Computed values

La3RuAl2O9 (space group P4/mmm)
functional: PBEsol
volume: 11.2 Å^3/atom

HgZn2PAs (space group #99)
functional: PBE
volume: 22.4 Å^3/atom

CoPt4Al7 (space group #10), under 4 GPa pressure
functional: PBE
volume: 16.6 Å^3/atom

HfZrPtP (space group #11)
functional: PBE
volume: 18.2 Å^3/atom

SnGe2 (space group #58)
functional: PBEsol
volume: 23.5 Å^3/atom

6H-ZnS (space group P63mc)
functional: PBEsol+D3
volume: 19.1 Å^3/atom
experimental value: ZnS (8-layer polytype, P63mc): volume = 19.71 Å³/atom (diffraction)

Pb3ZrSn2O9 (space group #25)
functional: r2SCAN
volume: 14.0 Å^3/atom

NbMoS2Se2 (space group P3m1), -2.4% biaxial strain in the (0001) plane
functional: PBE+D3(BJ)
volume: 18.4 Å^3/atom

fluorite-type erbium dihydride
functional: SevenNet-l3i5 (machine-learned potential)
volume: 11.3 Å^3/atom
experimental value: volume = 11.20 Å³/atom (diffraction)

ZrPCl (space group P3m1), +2.4% biaxial strain in the (0001) plane
functional: PBE+D3(BJ)
volume: 23.6 Å^3/atom

HgY (space group #221)
functional: PBEsol
volume: 24.6 Å^3/atom
experimental value: volume = 24.92 Å³/atom (diffraction)

YIn2GaAs4 (space group #25)
functional: PBE
volume: 23.2 Å^3/atom

ordered Ge0.125Si0.875 (space group #215), uniaxial strain ε = -2% along [111]
functional: Tersoff (force field)
volume: 20.1 Å^3/atom

chromium nitride (CrN) (space group #139)
functional: PBE
volume: 8.9 Å^3/atom
experimental value: CrN (Fm-3m): volume = 8.92 Å³/atom (diffraction)

HfZrC2 (space group P4/mmm)
functional: rev-vdW-DF2
volume: 12.7 Å^3/atom

HgTe (space group F-43m)
functional: PBE+D4
volume: 35.1 Å^3/atom
experimental value: volume = 33.85 Å³/atom (diffraction)

Nb3Ir (space group #223), -1.2% (001) biaxial strain
functional: PET-OMAD-S (machine-learned potential)
volume: 16.5 Å^3/atom
experimental value: unstrained Nb3Ir (Pm-3n): volume = 16.89 Å³/atom (diffraction)

Ti3Co3Ge2Si (space group #189), -4.5% (0001) biaxial strain
functional: MACE-MPA-0 (machine-learned potential)
volume: 13.0 Å^3/atom

VMoN2 (space group #187)
functional: PBE
volume: 9.4 Å^3/atom

MgGa2GeN4 (space group Pmm2), +1% biaxial strain in the (001) plane
functional: PET-MAD-S 1.6 (machine-learned potential)
volume: 11.7 Å^3/atom

Ba2HfZrO6 (space group #225)
functional: SevenNet-0 (machine-learned potential)
volume: 15.1 Å^3/atom

nickel (Ni) (space group #225)
functional: SevenNet-0 (machine-learned potential)
volume: 10.8 Å^3/atom
experimental value: volume = 10.94 Å³/atom (diffraction)

Ba2OsAlSe6 (space group #225)
functional: TPSS
volume: 25.3 Å^3/atom

CsKGe2Br6 (space group #6), uniaxial strain ε = -3% along [100]
functional: r2SCAN
volume: 36.2 Å^3/atom

alpha-germanium selenide
functional: LDA
volume: 21.8 Å^3/atom
experimental value: volume = 22.57 Å³/atom (diffraction)

CoTiF6 (space group #225)
functional: PBEsol
remark: not the ground state
volume: 14.3 Å^3/atom

diamond-cubic germanium
functional: revTPSS
volume: 21.6 Å^3/atom
experimental value: volume = 22.64 Å³/atom (298 K, diffraction)

PbSrZr2O6 (space group #65)
functional: LDA
volume: 13.6 Å^3/atom

Y2LuScO6 (space group #146), ordered R3 structure with 54% unlike-atom pairs
functional: SevenNet-l3i5 (machine-learned potential)
volume: 13.8 Å^3/atom

GaBNP (space group #156), under 15 GPa pressure
functional: PBEsol
volume: 11.1 Å^3/atom

Ag2CuSn (space group #31), -2.4% (001) biaxial strain
functional: PET-MAD-S 1.6 (machine-learned potential)
volume: 17.0 Å^3/atom

PdNiGe2 (space group Pmn21), -1.2% uniaxial strain along [010]
functional: PBEsol
volume: 14.5 Å^3/atom